GeO3Ti2 [P-6m2] was studied in PW91, where its density of states within about 0.2 eV of the Fermi level equals 0.664 states/eV per atom.

NbMoS2Se2 [P3m1] (on the lattice of TiMoS2Se2) was studied in PBE+D3(BJ), where its density of states within about 0.2 eV of the Fermi level equals 0.466 states/eV per atom.

Cu2IrNi [Cm] was studied in PBE, where its density of states within about 0.2 eV of the Fermi level equals 1.075 states/eV per atom and its mean Fermi velocity equals 2.379 10⁵ m/s.

PPtSiZr [P4/nmm] was studied in PBE, where its density of states within about 0.2 eV of the Fermi level equals 0.423 states/eV per atom.

Within LDA, Co2CuGaO4 [C2/m] (+2.4% equibiaxial strain in (100), other strain components zero) is found to have a density of states within about 0.2 eV of the Fermi level of 0.312 states/eV per atom, an energy relative to the unstrained cell of 12.83 meV/atom and a mean in-plane stress, positive in tension of 8.820 GPa.

Within LDA, NiPt [R-3m] is found to have a density of states within about 0.2 eV of the Fermi level of 1.659 states/eV per atom, a spin polarisation near the Fermi level of -61.62 % and a largest spin moment on one atom of 0.764 μB. Experimentally, Ni0.5Pt0.5 (alloy, Fm-3m) has an ordered moment of 0.28 μB (for Ni, magnetic diffuse neutron scattering).

Within LDA (VWN), Bi2Zn3 [Pn-3m] (pressure: 6 GPa) (remark: doubtful) is found to have a density of states within about 0.2 eV of the Fermi level of 0.234 states/eV per atom.

Within PBEsol, CdMnTe2 [P-3m1] (uniaxially strained by -3% along [0001]) is found to have a density of states within about 0.2 eV of the Fermi level of 0.650 states/eV per atom, a mean Fermi velocity of 3.578 10⁵ m/s, a spin polarisation near the Fermi level of -7.43 % and a largest spin moment on one atom of 3.897 μB.

Within PBEsol, Ag4In2SbSn [Pmm2] (pressure: 1.5 GPa) is found to have a density of states within about 0.2 eV of the Fermi level of 0.385 states/eV per atom.

Within LDA, AlInPt [F-43m] is found to have a density of states within about 0.2 eV of the Fermi level of 0.373 states/eV per atom and a mean Fermi velocity of 11.02 10⁵ m/s.

Within r2SCAN, Al (starting from cubic close packing) is found to have a density of states within about 0.2 eV of the Fermi level of 0.366 states/eV per atom, a mean Fermi velocity of 14.92 10⁵ m/s, a shear modulus (Hill average) of 41.18 GPa, a Young's modulus (Hill average) of 107.7 GPa and an energy relative to the hcp structure of -36.95 meV/atom. In experiments on it, the shear modulus is 25 GPa (fcc, 298 K) and the Young's modulus is 70 GPa (thin rod).

Within PBE, Au is found to have a density of states within about 0.2 eV of the Fermi level of 0.292 states/eV per atom, a mean Fermi velocity of 13.27 10⁵ m/s, a shear modulus (Hill average) of 18.38 GPa, a Young's modulus (Hill average) of 52.82 GPa, an elastic constant C11 of 154.2 GPa and an elastic constant C12 of 132.6 GPa. Experimentally, it has a shear modulus of 28 GPa (hard), a Young's modulus of 81 GPa (hard), a C11 of 192.44 GPa (single crystal, 296.5 K) and a C12 of 157 GPa (fcc).

Cu6Zn [R-3m] was studied in PBE, where its density of states within about 0.2 eV of the Fermi level equals 0.283 states/eV per atom.

GeNiPdSi [Pm] was studied in r2SCAN, where its density of states within about 0.2 eV of the Fermi level equals 0.239 states/eV per atom.

Within PBEsol, HfW2MoN4 [P-3m1] (-1.2% biaxial strain in the (11-20) plane) is found to have a density of states within about 0.2 eV of the Fermi level of 0.344 states/eV per atom, an energy relative to the unstrained cell of 7.161 meV/atom and a mean in-plane stress, positive in tension of -9.185 GPa.

CaO3Pb [Pm-3m] was studied in PBE (remark: doubtful), where its density of states within about 0.2 eV of the Fermi level equals 0.104 states/eV per atom.

Ni2Pd4Si3 [Amm2] was studied in PBE, where its density of states within about 0.2 eV of the Fermi level equals 0.229 states/eV per atom.

Ga2STe [R-3m] was studied in PBEsol, where its density of states within about 0.2 eV of the Fermi level equals 0.447 states/eV per atom and its mean Fermi velocity equals 8.082 10⁵ m/s.

Within PBE, PdSi2Ti [Pmn2_1] is found to have a density of states within about 0.2 eV of the Fermi level of 0.434 states/eV per atom.

CoNiGeSi [Pmn21] (-3.6% biaxial strain in the (001) plane) was studied in LDA, where its density of states within about 0.2 eV of the Fermi level equals 0.368 states/eV per atom, its energy relative to the unstrained cell equals 33.37 meV/atom and its mean in-plane stress, positive in tension equals -12.77 GPa.

Within r2SCAN, BaSrRuHfO6 [F-43m] is found to have a density of states within about 0.2 eV of the Fermi level of 0.269 states/eV per atom, a spin polarisation near the Fermi level of -100 % and a largest spin moment on one atom of 1.443 μB.

Co3Fe5Pt2 [P4/mmm] was studied in PW91, where its density of states within about 0.2 eV of the Fermi level equals 0.690 states/eV per atom, its spin polarisation near the Fermi level equals -56.35 % and its largest spin moment on one atom equals 3.057 μB.

Within r2SCAN, NdBC [I4mm] is found to have a density of states within about 0.2 eV of the Fermi level of 0.298 states/eV per atom, a mean Fermi velocity of 2.376 10⁵ m/s, a spin polarisation near the Fermi level of -29.23 % and a largest spin moment on one atom of 2.988 μB.

Within r2SCAN, C4Nb3Ta [C2/m] is found to have a density of states within about 0.2 eV of the Fermi level of 0.348 states/eV per atom.